Simulation summary

With r²SCAN, we obtain for ordered In0.5Al0.5Se in C2/c an E_f of -0.81 eV per atom.
Calculations on Co2PdSi2 in P4/mbm with SevenNet-0 (machine-learned potential) yield an E_f of -0.56 eV per atom.
Calculations on SrPdBi2O6 in R3 with PBEsol yield an E_f of -1.32 eV per atom.
With LDA, we obtain for Pd7PtB4 in Cm (remark: doubtful: it includes the strain energy of another functional's geometry) an E_f of -0.27 eV per atom.
With PET-OMAD-S (machine-learned potential), we obtain for TiW2CN2 in Amm2 an E_f of -0.61 eV per atom.
With HSE06, we obtain for HfTa2VC2 in Pm (remark: doubtful: it includes the strain energy of another functional's geometry) an E_f of -0.64 eV per atom.
Calculations on HfZr4Ag in P4/mmm with PET-OMAD-S (machine-learned potential) yield an E_f of -0.03 eV per atom.
With RPA@r²SCAN, we obtain for Mg3BN3 in P4/mmm an E_f of -0.97 eV per atom.
Calculations on Mn2AlSi in P4/mmm with AM05 (remark: doubtful: it includes the strain energy of another functional's geometry) yield an E_f of -0.37 eV per atom.
Calculations on HfTiW in Imma with PBEsol yield an E_f of -0.01 eV per atom.
With r²SCAN, we obtain for BAlNP in Pmc2_1 an E_f of -0.42 eV per atom.
With HSE06, we obtain for CsScBiH in P3m1 an E_f of -0.49 eV per atom.
Calculations on strontium hafnate (SrHfO3) in R-3c with HSE06 yield an E_f of -3.55 eV per atom. Experiment gives SrHfO3 (Pnma) a formation enthalpy of -1784 kJ/mol (298 K, Kubaschewski's thermochemical tables).
Calculations on Ca4ZnIn in P4/mmm with MS0 (remark: doubtful: it includes the strain energy of another functional's geometry) yield an E_f of -0.24 eV per atom.
Calculations on ordered Cs0.5K0.5HBr2 in I422 with SevenNet-0+D3(BJ) (machine-learned potential) yield an E_f of -1.24 eV per atom.
With PBEsol, we obtain for NaMgAs in P4/nmm an E_f of -0.62 eV per atom.